DFT results

| Formula | Symmetry | System | experiment | Method | Result |
|---|---|---|---|---|---|
| LiCl(110) | P4_2/mnm | 11.6 Å film | bulk LiCl (Fm-3m): band gap 9.4 eV | r²SCAN+D4 | computed band-gap energy 4.72 eV |
| Rb2NiCl5 | I4mm | Sr substituting for Rb, 1 in 8 | - | WC | net spin magnetization integrated over the cell 5 μB; largest on-site spin moment 1.082 μB |